Compound	Space group	Case	Theory	Remark	Result	expt.
Ti4Fe	I4/m, No. 87	biaxial ε_∥ = -0.8%, (001) plane	MACE-MPA-0 (machine-learned potential)	-	strain energy 1.372 meV/atom; mean biaxial stress (tension positive) -1.794 GPa	-
scheelite-type LuVO4	I41/a	+1% biaxial strain in the (110) plane	PBEsol	-	softest optical mode frequency at q = 0 (negative if unstable) 106.8 cm⁻¹; one-third of the trace of the high-frequency dielectric tensor 5.298; zero-frequency electronic refractive index (directional average) 2.302	-
Fr2Ag5AuS4	C2/m, No. 12	-	PBEsol	-	static dielectric constant κ 7.6	-
Y2PtN2	I4/mmm, No. 139	-	MACE-MPA-0 (machine-learned potential)	-	compression modulus 115 GPa	-
MgInAlO4	R3m, No. 160	[0001] axis strained uniaxially by -1%	PBEsol	-	volume 11.1 Å³ per atom	-
NiTeSe	Pmn2_1, No. 31	-	MACE-MPA-0 (machine-learned potential)	-	softest optical mode frequency at q = 0 (negative if unstable) 60.67 cm⁻¹	-
FeSi-type RuSi	P213	-2% biaxial strain in the (111) plane	HSE06	doubtful	theoretical energy gap 0.59 eV	unstrained RuSi (P213): band gap = 0.31 eV (activated resistivity)
DyIrSi3	I4mm, No. 107	[100] axis strained uniaxially by -1%	MVS	doubtful: the cells may be in different spin or electronic states, so their differences needn't come from the stated change	magnetic moment 0.95 μB/atom	-